{"formula": "α-Mg₂SiO₄", "xc": "AM05", "bulk elastic modulus [GPa]": 120, "expt.": "bulk modulus = 129 GPa (olivine, single crystal, Brillouin scattering)"}